Computed values

Calculations on Br7CsGaSb (Pnma) with r2SCAN+rVV10 yield a volume of 35.0 Å³ per atom.
Calculations on elpasolite F6GaKRb2 with r2SCAN yield a volume of 17.0 Å³ per atom.
With r2SCAN, we obtain for Cu3InPd2Zn4 (P4/mmm) a volume of 13.8 Å³ per atom.
With r2SCAN, we obtain for Na2CdZnF6 (P21/c) a volume of 12.4 Å³ per atom.
With r2SCAN+rVV10, we obtain for ClCsF3KSn (C2/m) a volume of 26.5 Å³ per atom.
With r2SCAN, we obtain for ScNbTc4 (F-43m) a volume of 16.3 Å³ per atom.
Calculations on AlHg2Li2 (I4mm) with PBEsol yield a volume of 17.2 Å³ per atom.
With r2SCAN, we obtain for F5HfK (Cmcm) a volume of 17.1 Å³ per atom.
Calculations on ReS6Ta2 (Cm) with rev-vdW-DF2 yield a volume of 18.5 Å³ per atom.
With r2SCAN+rVV10, we obtain for K3PtAu2 (Cmcm) a volume of 32.4 Å³ per atom.
Calculations on B33 PdZr with PBEsol yield a volume of 18.5 Å³ per atom.
Calculations on Al4Na2O7 (P-31m) with r2SCAN+rVV10 yield a volume of 10.2 Å³ per atom.
Calculations on AgLi2 (P-3m1) with r2SCAN yield a volume of 16.2 Å³ per atom.
As measured, K2Te2 (P63/mmc) has a volume of 42.70 Å³/atom (diffraction). With r2SCAN+rVV10, we obtain for K2Te2 (Immm) a volume of 43.1 Å³ per atom.
With r2SCAN, we obtain for AlBaF6Rb (F-43m) a volume of 15.1 Å³ per atom.
With r2SCAN, we obtain for H6PdSr2 (Fmmm) a volume of 12.8 Å³ per atom.
Calculations on La4Lu (Immm) with r2SCAN yield a volume of 35.4 Å³ per atom.
With r2SCAN, we obtain for N3PTi (Cc) a volume of 12.6 Å³ per atom.
Calculations on AlIr2Mg (Fm-3m) (treated as non-magnetic) with r2SCAN yield a volume of 13.9 Å³ per atom.
With PBEsol, we obtain for Na2NbO6V (R3) a volume of 12.1 Å³ per atom.
As measured, HgIn (R-3m) has a volume of 24.25 Å³/atom (diffraction). Calculations on HgIn (R-3m) with r2SCAN+rVV10 yield a volume of 24.9 Å³ per atom.
With r2SCAN, we obtain for AuLi2PS4 (I-4) a volume of 20.1 Å³ per atom.
Measurements on B2O3 (P3121) find a volume of 9.05 Å³/atom (diffraction). Calculations on B2O3 (P41212) with r2SCAN+rVV10 yield a volume of 13.7 Å³ per atom.
Calculations on B2C2Ra (I4/mcm) with r2SCAN yield a volume of 14.0 Å³ per atom.
Calculations on GeBrF7 (Amm2) with r2SCAN+rVV10 yield a volume of 15.4 Å³ per atom.
When AlF6LiNa2 (P21/c) is measured, the volume is 10.63 Å³/atom (293 K, diffraction). Calculations on AlF6LiNa2 (Pnma) with r2SCAN+rVV10 yield a volume of 11.3 Å³ per atom.
Calculations on ScTiRuB2 (Pmc21) with PBEsol yield a volume of 11.5 Å³ per atom.
Experimentally, CaGaGeH (P3m1) has a volume of 17.90 Å³/atom (diffraction). With PBE, we obtain for CaGaGeH (P3m1) a volume of 17.9 Å³ per atom.
When InO(OH) (Pmn21) is measured, the volume is 9.80 Å³/atom (diffraction). Calculations on InO(OH) (Cmc21) with r2SCAN yield a volume of 11.2 Å³ per atom.
With r2SCAN, we obtain for C2O2RbZr3 (P3m1) a volume of 14.2 Å³ per atom.
With r2SCAN+rVV10, we obtain for Cl6NaRbTe (P312) a volume of 32.0 Å³ per atom.
With r2SCAN, we obtain for AgRhS2 (R-3m) a volume of 19.3 Å³ per atom.